Simulation summary

We ran PBEsol on Pd2In3 (P-3m1) and found that its a-axis lattice constant is 4.519 Å, its c lattice constant is 5.527 Å, its crystallographic density Dx is 9.466 g/cm^3 and its nearest-neighbor distance averaged over all atoms is 2.736 Å. Experimentally, Pd2In3 (P-3m1) has a = 4.537, c = 5.508 Å.

When Ag5CuSn6 (P-3m1) (biaxial ε∥ = -1%, (0001) plane) is calculated with LDA, the a-axis lattice constant is 4.201 Å, the c lattice constant is 16.22 Å, the crystallographic density Dx is 8.811 g/cm^3, the nearest-neighbor distance averaged over all atoms is 2.712 Å, the min. Sn–1NN distance is 2.680 Å and the maximum first-shell bond length around tin is 2.821 Å.

We ran PBE on ZrTa2N3 (C2/m) and found that its a-axis lattice constant is 13.79 Å, its unit cell dimension b is 3.168 Å, its c lattice constant is 6.316 Å, its crystallographic density Dx is 12.24 g/cm^3, its nearest-neighbor distance averaged over all atoms is 2.201 Å and its interaxial angle β in the conventional cell is 103.2 degrees.

When BiCuSeO (P4/nmm) (at 2.5 GPa) is calculated with r²SCAN, the a-axis lattice constant is 3.897 Å, the c lattice constant is 8.890 Å, the crystallographic density Dx is 9.041 g/cm^3, the nearest-neighbor distance averaged over all atoms is 2.403 Å, the min. Bi–1NN distance is 2.319 Å and the maximum first-shell bond length around bismuth is 2.319 Å. Experimentally, BiCuSeO (P4/nmm) at ambient pressure has a = 3.921, c = 8.913 Å (298 K) and a density of 8.9 g/cm³ (298 K, theoretical density from unit cell).

When aphthitalite (K3NaS2O8) (under 5 GPa) is calculated with PBEsol, the a-axis lattice constant is 5.465 Å, the c lattice constant is 7.050 Å, the crystallographic density Dx is 3.027 g/cm^3, the nearest-neighbor distance averaged over all atoms is 1.770 Å, the min. K–1NN distance is 2.492 Å and the maximum first-shell bond length around potassium is 2.747 Å. Experimentally, K3NaS2O8 (aphthitalite, P-3m1) at ambient pressure has a = 5.68, c = 7.33 Å. Experimentally, K3NaS2O8 (glaserite (aphthitalite), P-3m1) at ambient pressure has a density of 2.7 g/cm³.

When GaAlO3 (Cm) (ε_[001] = +1%, uniaxial) is calculated with PBEsol, the a-axis lattice constant is 12.00 Å, the unit cell dimension b is 2.983 Å, the c lattice constant is 5.780 Å, the crystallographic density Dx is 4.790 g/cm^3, the nearest-neighbor distance averaged over all atoms is 1.830 Å and the min. Ga–1NN distance is 1.823 Å.

We ran r²SCAN+D3(BJ) on Sn4S7Te (P3m1) (biaxial ε∥ = +3%, (0001) plane) and found that its a-axis lattice constant is 3.815 Å, its c lattice constant is 23.73 Å, its crystallographic density Dx is 4.590 g/cm^3, its nearest-neighbor distance averaged over all atoms is 2.638 Å, its min. Te–1NN distance is 2.900 Å and its maximum first-shell bond length around tellurium is 2.900 Å.

When tetragonal BaTiO3 (P4mm) (ε_[001] = -1.2%, uniaxial) is calculated with PBE, the a-axis lattice constant is 4.007 Å, the c lattice constant is 4.177 Å, the crystallographic density Dx is 5.775 g/cm^3, the nearest-neighbor distance averaged over all atoms is 2.097 Å, the min. Ti–1NN distance is 1.822 Å and the maximum first-shell bond length around titanium is 2.012 Å. In the lab, unstrained BaTiO3 (P4mm) shows a density of 6.017 g/cm³ (theoretical (fully dense) density). In the lab, unstrained BaTiO3 (tetragonal perovskite (E2_1), P4mm) shows a = 4, c = 4.03 Å.